Computed values

Compound	Space group	Case	Theory	Remark	Electron affinity [eV]	lab value
ZnSnBi2 (11-20)	R3m	t_film = 4.6 Å	r2SCAN meta-GGA	-	4.10	-
Bi2O2Se	I4/mmm	(101) surface, 7.4 Å film	DFT-LDA	-	3.36	-
Li4Cl3Br (11-20)	R-3m	t_film = 3.7 Å	DFT (PBEsol)	-	1.36	-
monoclinic ZrO2 (010)	P21/c	t_film = 10.4 Å	WC	-	0.81	ZrO2 (phase not stated): electron affinity = 2.07 eV
3R-MoSe2	-	2D form, 3-layer	DFT-LDA	doubtful	4.38	-
ScCu3In2O6 (010)	C2/m	t_film = 9.8 Å	DFT (PBEsol)	-	3.75	-
InAl4P3As2 (11-20)	R3m	t_film = 6.0 Å	LAK	-	4.85	-
wurtzite CdSe	P63mc	(10-10) surface, 11.4 Å film	DFT (PBE)	-	4.57	CdSe (P63mc): electron affinity = 4.95 eV (approximate value)
NaCuCl2	P3m1	(11-20) surface, 6.1 Å film	r²SCAN+D3(BJ)	-	2.20	-
WZ InAs (11-20)	-	t_film = 8.5 Å	DFT-LDA	-	4.22	InAs (zincblende, F-43m): electron affinity = 4.92 eV (298 K)
akimotoite (MgSiO3)	R-3	(0001) surface, 13.7 Å film	RPBE+D3	-	1.01	-
chalcopyrite-type ZnGeP2 (110)	-	t_film = 7.8 Å	DFT-LDA	-	4.79	ZnGeP2 (I-42d): electron affinity = 3.58 eV
GaS	P63mc	2D form, 1-layer	PBE+D3(BJ)	-	3.77	-
InGa2AlS6	Cm	2D form, 1-layer	HSE06@PBE	doubtful	4.92	-
vacancy-ordered double perovskite Cs2TeCl6 (111)	Fm-3m	t_film = 12.1 Å	r2SCAN meta-GGA	-	3.27	-
InGaSeTe	-	neutral Se-on-Te antisite in a sheet, 36-atom cell	r²SCAN+rVV10	doubtful	4.39	-
LiNbO3-type LiTaO3 (11-20)	-	t_film = 7.8 Å	r2SCAN meta-GGA	-	3.73	-
GaAl2Sb3 (100)	Imm2	t_film = 4.4 Å	DFT (PBEsol)	-	3.77	-
rutile MgF2	P42/mnm	(101) surface, 7.7 Å film	DFT (PBE)	-	2.43	-
Al2PAs (11-20)	R3m	t_film = 13.8 Å	HSE06@PBE	-	4.33	-
rock-salt CsCl	Fm-3m	(001) surface, 3.5 Å film	HSE06@PBE	-	1.05	-
BiSbSeTe2	C2/m	2D form, 2-layer	PBE+D3(BJ)	-	4.43	-
2H-MoTe2	P63/mmc	2D form, 1-layer	DFT (PBEsol)	-	3.82	MoTe2 (P63/mmc): electron affinity = 4.14 eV (film, 5.6 nm, UPS valence edge combined with the Tauc gap)
LiBaBi (10-10)	P-62m	t_film = 14.5 Å	HSE06@PBE	-	1.97	-
MgZnO2 (010)	C2/m	t_film = 6.0 Å	r²SCAN+D3(BJ)	-	3.51	-
SrSnS3 (010)	Pnma	t_film = 3.9 Å	r2SCAN meta-GGA	-	3.77	-
Al5P2As3	I-4m2	(100) surface, 7.9 Å film	SCAN	-	4.22	-
Ga3AlP2As2	Cm	(010) surface, 3.9 Å film	DFT (PBE)	-	3.78	-
GeS2	-	sheet	LAK	-	4.03	-
zinc-blende InBi (110)	-	t_film = 11.9 Å	DFT (PBEsol)	-	4.11	-
In2GaPAs2 (010)	Cm	t_film = 4.2 Å	PBE0@PBE	-	3.00	-
brookite TiO2	Pbca	(010) surface, 9.3 Å film	optB88-vdW	-	5.34	TiO2 (phase not stated): electron affinity = 4.2 eV (approximate, solar cell photoanode)